Calculated properties

Compound & Symmetry & Theory & Volume [Å³/atom] & experiment \\
\hline
cotunnite-type CaH2 & Pnma & revPBE & 12.3 & volume 11.98 Å³/atom (diffraction) \\
KBH4 & P42/nmc & PET-OMat (a learned potential that was trained on PBE), at its own relaxed structure and not DFT's & 12.6 & volume 12.01 Å³/atom (diffraction) \\
SnF4 & No. 139 & MS2 & 13.7 & volume 13.01 Å³/atom (diffraction) \\
galena (PbS) & Fm-3m & vdW-DF-cx & 25.9 & volume 26.06 Å³/atom (250 K, diffraction) \\
EuB6 & No. 221 & r2SCAN+D4 & 10.1 & volume 10.51 Å³/atom (diffraction) \\
B20 RuGe & No. 198 & B3LYP & 14.9 & - \\
BaMnO3 & P63mc & rVV10 & 13.8 & BaMnO3 (P63/mmc): volume 13.03 Å³/atom (diffraction) \\
KGaSnSe4 & No. 23 & PBE0 & 32.9 & - \\
TmAu3 & Pmmn & vdW-DF3-opt2 & 19.1 & volume 18.83 Å³/atom (diffraction) \\
Cr3Ir & Pm-3n & r2SCAN0 & 14.8 & volume 12.71 Å³/atom (diffraction) \\
double perovskite Sr2CaWO6 & No. 14 & r2SCANh & 13.8 & volume 13.84 Å³/atom (293 K, diffraction) \\
wolframite-type MnMoO4 & - & RPBE & 11.9 & MnMoO4 (C2/m): volume 14.23 Å³/atom (diffraction) \\